First-principles data

crystal, space group, system, method, remark, result, experiment
HgPbF6, P4/mmm, -, LDA, -, ΔEf -1.72 eV/atom, -
monoclinic Zn2As3I, C2/c, uniaxial strain ε = +1.5% along [010], HSE06@PBE, -, calculated minimum direct band gap 1.871 eV, -
trigonal Ga4TeSe2S, P3m1, -, PBE+D3(BJ), -, elastic tensor component C33 35.33 GPa; elastic tensor component C44 10.38 GPa; polycrystalline Poisson's ratio ν (Hill average) 0.241, -
B2 CoFe, Pm-3m, -, TPSS, -, "near-Fermi-level density of states (DOS, window half-width ≈ 0.2 eV) 0.660 states/eV per atom; spin polarization around the Fermi energy -57.85 %; highest spin magnetic moment among all atomic sites 2.770 μB", "ordered moment 3.05 μB (ordered CsCl type, for Fe, approximate)"
CdZn3O4, Cm, -, MACE-MPA-0 (machine-learned potential), -, incompressibility 113 GPa, -
tetragonal Li4SrSe2I2, P4/mmm, -, GW (G0W0 from PBE), -, calculated band gap 3.85 eV, -
monoclinic AuSbW2O8, P2, -, MACE-MPA-0 (machine-learned potential), without LO-TO splitting, maximum zone-center phonon frequency (no LO-TO splitting) 795 1/cm, -
cubic Cs3Bi (caesium bismuthide), Fm-3m, constrained to the Cs3Sb lattice, GW (G0W0 from PBEsol), -, calculated band gap 0.92 eV, "unstrained Cs3Bi (β, Fm-3m): band gap 0.55 eV"
trigonal La5YO9, P3m1, -, MACE-MPA-0 (machine-learned potential), -, elastic tensor component C44 57.84 GPa; polycrystalline Poisson's ratio ν (Hill average) 0.383; isotropic aggregate VP 4.807 km/s; transverse acoustic velocity vT in polycrystalline form 2.095 km/s; θD^el 279.0 K, -
Ag6Cr2O8BrCl, P4mm, -, LDA, doubtful, reciprocal of the direction-averaged inverse hole effective mass 0.979 m₀, -
trigonal Mo2SeTe3, P3m1, uniaxial strain ε = +1% along [0001], HSE06@PBE, -, calculated band gap 1.06 eV, -
tetragonal HfZrGe2O8, I-4, at p = 5 GPa, MS2, -, calculated minimum direct band gap 4.432 eV, -
trigonal ZrSiC2, P3m1, "P3m1 configuration, 12% heteroatomic pairs", PET-OMat-S (machine-learned potential), -, average volume per atom 13.5 Å³/atom, -
monoclinic In2Al3SbAs4, Cm, -, r2SCAN, -, electron effective mass 0.09 m₀, -
orthorhombic Na4SSe, Amm2, -, HSE03, -, calculated band gap 2.09 eV, -
trigonal ZrSn4S8Se2, P3m1, under biaxial strain of +0.5% in the (0001) plane, HSE06@PBE, -, calculated band gap 1.43 eV, -
trigonal Al3PAsSb, P3m1, "under biaxial strain of -4.5% in the (0001) plane, other dimensions fixed", LDA, -, total energy per atom referenced to zero strain 55.04 meV atom⁻¹; mean in-plane stress σ∥ (positive = tensile) -8.890 GPa, -
Sb2Se2Te, -, atomically thin sheet, HSE06, doubtful, IP 5.17 eV, -
tetragonal GeScSbS4, I-4m2, -, MACE-MPA-0 (machine-learned potential), -, ΔEf -0.73 eV/atom, -
orthorhombic Mn2FeCo, Pmmm, -, r2SCAN, doubtful: it includes the strain energy of another functional's geometry, ΔEf 0.16 eV/atom, -
HgZnSTe, P3m1, at 4.5 GPa, Stillinger-Weber (force field), without LO-TO splitting, maximum zone-center phonon frequency (no LO-TO splitting) 436 1/cm, -
body-centered tetragonal indium metal, -, -, PBEsol, -, theoretical density 7.428 g/cc, density 7.279 g/cm³ (initial density of shock-test sample)
wurtzite InAs, P63mc, on the lattice of InP, PBE0, -, calculated band gap 1.26 eV, "InAs (wurtzite, P63mc): band gap 0.44 eV (nanostructure, 300 K, polarized photocurrent spectroscopy)"
InCoO3, P63/mmc, -, r2SCAN, -, "near-Fermi-level density of states (DOS, window half-width ≈ 0.2 eV) 0.888 states/eV per atom; spin polarization around the Fermi energy -42.85 %; highest spin magnetic moment among all atomic sites 2.842 μB", -